Simulation summary

Compound & Symmetry & System & Functional & Remark & Result & measured \\
\hline
TiVO4 & Pmn21 & - & revTPSS & doubtful: it includes the strain energy of another functional's geometry & ΔEf -2.56 eV per atom & - \\
zinc-blende aluminium arsenide & - & - & r2SCAN & - & calculated widest gap in the density of states around EF 1.859 eV; calculated HOMO-LUMO energy gap ΔEHL 1.859 eV & band gap = 2.23 eV (4 K) \\
wurtzite cadmium(II) selenide & - & (11-20)-oriented surface, 4.3-Å-thick slab & revTPSS & doubtful: it includes the strain energy of another functional's geometry & γ_surf 0.23 J/m2 & - \\
Ti6BSi2 & P-62m & - & PBEsol & - & average DOS within approximately ±0.4 eV of the Fermi level 0.724 states/eV per atom & - \\